The (001) surface of MgAgSb in I-4c2 was studied in r²SCAN+rVV10, where its E_vac − E_VBM equals 4.43 eV.
Cu2SiTe3 in Pnnm was studied in HSE, where its net magnetic moment μ equals 0.00 μB per atom.
Ba₂HfNbO₆ in No. 225 was studied in r²SCAN+rVV10, where its plasma energy along the a direction equals 3.38 eV, its b-axis plasma energy ħω_p equals 3.38 eV, its c-axis plasma frequency equals 3.38 eV and its ħω_p (largest principal component) equals 3.38 eV.
Fe₅RhO₉ in No. 158 was studied in r²SCAN, where its bulk modulus B equals 216 GPa.
Within r²SCAN+U, LiNiCr(PO₄)₂ in No. 8 is found to have a largest atom-resolved magnetic moment of 2.41 Bohr magnetons, a saturation magnetization of 0.00 T and a lowest energy among non-FM spin configurations, referenced to FM of -1 meV per magnetic atom.
LiCaTiTaO6 in R3 was studied in r²SCAN, where its shear modulus μ equals 68 GPa and its Young's modulus of elasticity equals 175 GPa.
Rb12Th6Se19 in P-1 was studied in HSE, where its calculated bandgap energy equals 2.65 eV.
Within r²SCAN, Fe₅Co₂₄ in No. 217 is found to have a largest atom-resolved magnetic moment of 3.14 Bohr magnetons, a saturation magnetization of 2.11 T, an absolute spin polarisation at the Fermi level of 73 % and a lowest energy among non-FM spin configurations, referenced to FM of 41 meV per magnetic atom.
BaMgZn₁₂ in No. 226 was studied in r²SCAN, where its formation enthalpy equals -0.18 eV/atom.
Na₂CaNb₄O₈ in No. 189 (gap: G0W0) was studied in the Bethe-Salpeter equation (on r²SCAN's bands), where its Eb^BSE (lowest singlet exciton) equals 0.199 eV, its offset of the lowest optically bright exciton above S1 equals 0.000 meV, its energy of the first non-dark singlet exciton relative to the lowest singlet equals 0.000 meV, its total oscillator strength of the lowest bright exciton equals 1.59 per nm³ and its lowest bright exciton oscillator strength for optimally polarised light equals 2.4 per nm³.
ordered Mg₀.₈Hg₀.₂S in No. 160 was studied in r²SCAN, where its net magnetic moment μ equals 0.00 μB per atom.
Within r²SCAN, La2Hf2O5S2 in I4/mmm is found to have a crystallographic density Dx of 6.62 g/cm³, an energy relative to competing phases of -11 meV per atom and an atomisation energy per atom of 7.15 eV/atom.
Within ensemble Monte Carlo (on r²SCAN's valleys corrected by HSE06), zinc blende ZnSe in No. 216 (bands: hse06, direction: fastest, kelvin: 300, field: 100, length: 50) is found to have an electron v_avg from x = 0 to 50 nm under an applied field of 100 kV/cm of 3.45 10⁷ cm/s and an electron mobility parallel to the electric field (Monte Carlo) of 900 cm²/(V s).
the TlSc₃Te₅ (100) surface in No. 12 was studied in r²SCAN, where its E_vac − E_VBM equals 4.99 eV.
Within r²SCAN, AlSb in No. 216 is found to have an atomic volume of 29.5 A^3/atom. In the lab, it shows a volume of 28.86 Å³/atom (diffraction).
NaPd₃H₄ in No. 55 was studied in a learned potential, harmonic, on a structure that the potential relaxed and DFT didn't, where its lowest zone-center optical phonon frequency (MLIP, imaginary shown as negative) equals 56 cm⁻¹, its ML-potential frequency of the top Gamma-point phonon excluding the LO shift equals 1290 cm⁻¹, its minimum phonon frequency over cell-doubling q-points with a machine-learned interatomic potential (negative values denote imaginary frequencies) equals 29 cm⁻¹, its most negative phonon frequency (MLIP, 0 if no imaginary modes) equals -34 cm⁻¹ and its highest phonon wavenumber calculated with a machine-learning force field equals 1490 cm⁻¹.
RbLiScIn₃Te₆ in No. 160 (spin-orbit: if heavy) was studied in the Boltzmann equation for a metal (r²SCAN, scaled by Ziman's formula, with PBEsol's spin-orbit correction), where its phonon contribution to the resistivity at 77 K from Ziman's formula with the r2SCAN functional and any spin-orbit coupling (SOC) correction equals 15.73 μΩ cm.
Within r²SCAN, with HSE06's ε∞, GdW2O6N in Pa-3 is found to have a low-frequency dielectric constant of 7.4.
MnFeSi4 in P4/mmm was studied in r²SCAN, where its bulk modulus B equals 189 GPa.
Within r²SCAN, AlN in Fm-3m (temperature: 300, grain: 20) is found to have a largest eigenvalue of κ_lat (r2SCAN, phonon BTE, T = 300 K) of 75.32 W m-1 K-1, a direction-averaged phonon thermal conductivity of the isotopically pure crystal at 300 K from the Boltzmann transport equation with r2SCAN of 75.37 W m-1 K-1, a r2SCAN BTE 4ph share of heat-carrying phonon scattering at T = 300 K of 5.6 %, a cutoff MFP giving half of the total lattice thermal conductivity at 300 K by the BTE with the r2SCAN meta-GGA of 66.1 nm, a phononic thermal conductivity κph parallel to the crystallographic a axis at 300 K from the BTE at the r2SCAN level of 75.32 W m-1 K-1 and a κL along b at 300 K (r2SCAN, phonon BTE) of 75.32 W m-1 K-1. When AlN (P63mc) is measured, the thermal conductivity is 170 W/(m K) (packaging ceramic).
Within HSE, LiSc(OCN)₂(OH)₂ in No. 8 is found to have a calculated minimum direct energy gap of 5.59 eV, a crystallographic density Dx of 1.97 g/cm³ and an energy relative to competing phases of 143 meV per atom.
P in No. 36 was studied in HSEsol (remark: without LO-TO splitting), where its highest optical phonon frequency at Γ equals 497 cm⁻¹. Experiment gives P (orthorhombic A17 black phosphorus, Cmce) a highest zone-centre phonon of 467 cm⁻¹ (Raman).
Within r²SCAN's bands fitted to HSE06's (with spin-orbit coupling), Ra₂YBiO₆ in No. 225 (temperature: 900, bands: hse06, carriers: electrons, doping: 19) is found to have an Eg used (HSE06+SOC) of 3.61 eV.
CuTiMoO₆ in No. 5 was studied in r²SCAN, where its largest atom-resolved magnetic moment equals 0.64 Bohr magnetons, its saturation magnetization equals 0.00 T and its lowest energy among non-FM spin configurations, referenced to FM equals -12.1 meV per magnetic atom.